Simulation summary

compound & symmetry & functional & remark & result & observed \\
\hline
Dy₈Si₈O₂₇ (11-1) & P2/m & r²SCAN & - & E_surf 1.12 J/m² & - \\
α-silver aluminum oxide & - & an optimally tuned hybrid with spin-orbit coupling & - & calculated band-gap energy 3.49 eV & band gap = 3.2 eV (3-layer polytype, powder, diffuse reflectance) \\
HfTi₄N₄ & I4/m & r²SCAN & - & crystal density 7.18 g/cm3; decomposition energy ΔEd (compound minus competing phases) 47 meV per atom; atomisation energy per atom 6.68 eV per atom; DOS at the Fermi level 0.48 per eV per atom & - \\
AgAl₅S₈ & R-3m & r2SCAN+rVV10 & - & magnetization M 0.00 μB/atom & - \\
magnesium hexafluorostannate & R-3 & HSE06 & - & calculated minimum direct energy gap 7.80 eV & - \\
K₂NbSe₂ (0001) & R3m & r2SCAN+rVV10 & - & electron work function 3.33 eV & - \\
Ba4Tb8Rh14Ir9 & P2/m & r²SCAN & 4f levels left out & calculated band-gap energy 0.00 eV & - \\
K₄Mo₂O₇(O₂) & P1 & HSE06 & - & calculated band-gap energy 4.90 eV & - \\